Q: What does GGA-PBE give for GaAlO3 (R-3)?
A: The computed energy gap is 4.05 eV.
In experiments on GaAlO3 (alloy, R-3c), the band gap is 6.45 eV (film, XPS energy-loss onset).

Task: estimate the GGA-PBEsol result for tetragonal Cu2HgSiSe4 (I-4).
Answer: a-axis lattice constant 5.629 Å and c 11.27 Å

Q: What does r²SCAN give for a (010) surface slab of MgZn2S3 (magnesium zinc sulfide) (about 12 Å thick ({110} on the underlying cubic axes), with Te for the outermost S)?
A: The IP is 4.71 eV.

Q: What does LAK give for WMoSe4 (Pmmn)?
A: The computed minimum direct band gap is 1.277 eV.
Measurements on WMoSe4 (alloy, P63/mmc) find a smallest direct gap of 1.56 eV (optical absorption at room temperature).

Q: What does MACE-MPA-0 (machine-learned potential) give for a Ge atom occupying an Al lattice site (GeAl) in trigonal Ga2AlP2As (P3m1) (1 in 4)?
A: The substitutional energy is 1.15 eV.

Q: What does GGA-PBE give for neutral Mg on the Ge site (MgGe) in rhombohedral Mg2TiGeO6 (R3) (40-atom cell)?
A: The M_tot per cell is 2 Bohr magnetons and the highest spin magnetic moment among all atomic sites is 0.224 Bohr magnetons.

Q: What does GGA-PBEsol give for tetragonal SnSiGe2 (P-4m2)?
A: The aggregate shear-wave velocity VS is 2.880 km/s and the Debye temperature ΘD from the average sound velocity is 326.6 K.

Task: estimate the AM05 result for a (110) film of LaCd (about 11 Å thick, with Mg for the outermost Cd).
Answer: work function φ 2.16 eV

Q: What does PET-OMat-S+D3(BJ) (machine-learned potential) give for cubic Hg4TeS3 (P-43m)?
A: The aggregate shear-wave velocity VS is 1.332 km/s and the Debye temperature ΘD from the average sound velocity is 147.1 K.

Q: What does GGA-PBE give for the (11-20) surface of ilmenite-type LiTaO3 (R-3) (5.3 Å film)?
A: The electron affinity is 3.00 eV.

Q: What does GGA-PBEsol give for tetragonal LuBiV2O8 (lutetium bismuth vanadium oxide) (I-4)?
A: The volumetric mass density is 7.131 g cm⁻³, the ⟨dNN⟩ is 1.833 Å, the a-axis lattice constant is 5.037 Å, the c is 11.27 Å, the average distance from Bi to its 8 nearest neighbors is 2.419 Å and the average distance from Lu to its 8 nearest neighbors is 2.333 Å.

Q: What does GGA-PBE give for a C atom occupying a N lattice site (CN) (site 2 of 3) in monoclinic HfZr4N5 (hafnium zirconium nitride) (C2/m) (1 in 15) (remark: doubtful: it includes the strain energy of another functional's geometry)?
A: The substitutional energy is 1.68 eV.

Q: What does WC give for the (001) surface of C54 TiSi2 (Fddd) (4.3 Å film)?
A: The DOS within ~0.2 eV of EF is 0.783 states/eV per atom.

Q: What does GGA-PBE give for a Pt atom occupying a Cu lattice site (PtCu) in rhombohedral AlCu intermetallic (R-3m) (1 in 16)?
A: The DOS within ~0.4 eV of EF is 0.326 states/eV per atom.

Task: estimate the SCAN result for a free-standing 2D crystal of monoclinic ScBi2SbTe6 (Cm) (2 layers) (remark: doubtful).
Answer: electron affinity 4.01 eV

Task: estimate the r2SCAN+rVV10 result for a sheet of BN (P-6m2) (1 layer).
Answer: ⟨dNN⟩ 1.443 Å, geometric thickness (center to center of the outermost atoms) 0.000 Å and a-axis lattice constant 2.500 Å

Q: What does GGA-PBEsol give for a Ge atom occupying an As lattice site (GeAs) (site 1 of 3) in monoclinic Ga4PAs3 (Pm) (16.7% Ge)?
A: The a-axis lattice constant is 6.568 Å, the unit-cell edge length b is 3.929 Å, the c is 6.823 Å, the average distance from the impurity site to the 4 nearest atoms is 2.421 Å and the relative variation of the volume per atom is 0.039 %.

Task: estimate the GGA-PBEsol result for BaSrTiO4 (I4mm).
Answer: bulk modulus B 124 GPa

Q: What does optB86b-vdW give for the (100) surface of GeSiO4 (P21) (13.2 Å film) (remark: doubtful: it includes the strain energy of another functional's geometry)?
A: The E_surf is 1.43 J m⁻².

Q: What does r²SCAN give for K substituting for Rb in RbBi2 (Fd-3m) (1 in 8)?
A: The a-axis lattice constant is 9.612 Å, the average distance from the impurity site to the 16 nearest atoms is 4.012 Å and the relative variation of the volume per atom is -0.391 %.

Q: What does RPBE give for a sheet of Zr2TiSe6?
A: The electron affinity is 5.16 eV.

Task: estimate the HSE06+D3(BJ) result for the chalcopyrite BeSnAs2(110) surface (15.8 Å film).
Answer: IP 5.28 eV

Task: estimate the r²SCAN result for tetragonal MoWO6 (molybdenum tungsten oxide) (P4mm).
Answer: enthalpy of formation -2.18 eV atom⁻¹

Q: What does revPBE give for monoclinic hafnium tetrachloride (P2/c)?
A: The computed energy gap is 4.00 eV.